Computed values

Sc₃InN₄ [R3̄m] was studied in PBE0, where its computed bandgap energy equals 2.42 eV.
Within HSE06@PBE, cubic cadmium fluoride (-4.5% uniaxial strain along [110]) is found to have a computed bandgap energy of 5.08 eV. As measured, unstrained CdF2 (Fm-3m) has a band gap of 8.0 eV (approximate).
Within SCAN, Zr₃TiO₈ [Amm2] (-1.5% uniaxial strain along [100], other dimensions held) is found to have a computed bandgap energy of 3.12 eV.
Ir2Cu [P4/mmm] was studied in r2SCAN, where its computed bandgap energy equals 0.00 eV.
NiAs-type chromium monotelluride (-3% biaxial strain in the (0001) plane, other dimensions held) was studied in BLYP, where its computed bandgap energy equals 0.00 eV. In the lab, unstrained CrTe (B8_1 (NiAs type), P63/mmc) shows a band gap of 0 eV (metallic, no gap).
Within HSE06@PBE, cesium antimony iodide [P3̄m1] (+2.4% biaxial strain in the (0001) plane) is found to have a computed bandgap energy of 2.03 eV. When unstrained Cs3Sb2I9 (layered perovskite, P-3m1) is measured, the band gap is 2.05 eV.
Within HSE06, sodium hexafluorobismuthate [Fm3̄m] (on the lattice of NaSbF6) is found to have a computed bandgap energy of 5.07 eV.
Within rev-vdW-DF2, TaWSi₄ [C2/m] (-1.2% biaxial strain in the (010) plane) is found to have a computed bandgap energy of 0.00 eV.
Within revPBE+D3(BJ), LiBSe₂ [P3m1] (remark: doubtful: the gap is so narrow that the bands may be crossed or inverted) is found to have a computed bandgap energy of 0.02 eV.
A 2D sheet of lead chloride (on the lattice of PbBr2) was studied in HSE06@PBE, where its computed bandgap energy equals 3.90 eV.
ilmenite-type lithium niobate (-1.2% biaxial strain in the (0001) plane) was studied in HSE06@PBE, where its computed bandgap energy equals 5.87 eV. Experiment gives unstrained LiNbO3 (R3c) an optical gap of 3.81 eV (optical absorption).
Within GFN1-xTB (tight binding), a 2D sheet of NbWS₂Se₂ (+4.5% biaxial strain in its plane) is found to have a computed bandgap energy of 0.00 eV.
ScAlN₂ [Pmmn] was studied in MS2, where its computed bandgap energy equals 1.16 eV.
Cs2Ca2Cl5Br [Cmmm] was studied in PBE0@PBE, where its computed bandgap energy equals 7.21 eV.
Within PBEsol, zirconium molybdate [P3̄m1] (+0.75% biaxial strain in the (0001) plane) is found to have a computed bandgap energy of 2.80 eV.
SnSiO₄ [F4̄3m] was studied in PBE, where its computed bandgap energy equals 2.79 eV.
zincblende indium antimonide (-0.8% uniaxial strain along [111]) was studied in r2SCAN (remark: doubtful: so small a gap may close between the k-points), where its computed bandgap energy equals 0.10 eV. When unstrained InSb (sphalerite, F-43m) is measured, the band gap is 0.17 eV (300 K, direct).
Within r2SCAN, HfWO₄ [Pmn2₁] (+2.4% biaxial strain in the (001) plane, other dimensions held) is found to have a computed bandgap energy of 0.00 eV.
Li₇TaO₆ [R3] (-1% uniaxial strain along [0001]) was studied in vdW-DF2, where its computed bandgap energy equals 4.52 eV.
Within HSE06@PBE, GaAl₇N₈ [P3m1] is found to have a computed bandgap energy of 4.70 eV.
TaNbO₅ [C2/m] was studied in AM05, where its computed bandgap energy equals 1.66 eV.
Within HSE06@PBE, YAlGa₂N₄ [I4̄] (+1.6% uniaxial strain along [001]) is found to have a computed bandgap energy of 3.19 eV.
ZrSSe [P3m1] (-1.2% uniaxial strain along [11-20]) was studied in HSE06, where its computed bandgap energy equals 0.94 eV. Measurements on ZrSSe (P-3m1) find a band gap of 1.46 eV (single crystal, n-type, approximate).
Within PBE+U, Li₂MnO₂ [P3̄m1] (+1% uniaxial strain along [0001]) is found to have a computed bandgap energy of 2.65 eV.
Within HSE06@PBE, kyawthuite (bismuth antimonate) (+3.6% shear strain between [010] and [001]) is found to have a computed bandgap energy of 4.11 eV.
silica [Ima2] was studied in HSE06@PBE, where its computed bandgap energy equals 7.44 eV. In the lab, SiO2 (phase not stated) shows a band gap of 9.0 eV (indirect).
Within r2SCAN0, rocksalt magnesium sulfide (at 2.5 GPa) is found to have a computed bandgap energy of 5.04 eV.
PtPdSe₄ [P2₁/c] (+1.6% uniaxial strain along [001]) was studied in rev-vdW-DF2, where its computed bandgap energy equals 0.00 eV.
Within HSE06@PBE, Al₂CS [R3m] (-3% biaxial strain in the (0001) plane, other dimensions held) is found to have a computed bandgap energy of 1.57 eV.
Within HSE06@PBE, Mg₂ZnO₃ [C2/m] (-3% biaxial strain in the (010) plane, other dimensions held) is found to have a computed bandgap energy of 5.10 eV.
Al₂PAs [R3m] (+4.5% biaxial strain in the (0001) plane, other dimensions held) was studied in r2SCAN, where its computed bandgap energy equals 1.78 eV.
Al₂GeSiO₇ [Cm] was studied in PBEsol, where its computed bandgap energy equals 3.67 eV.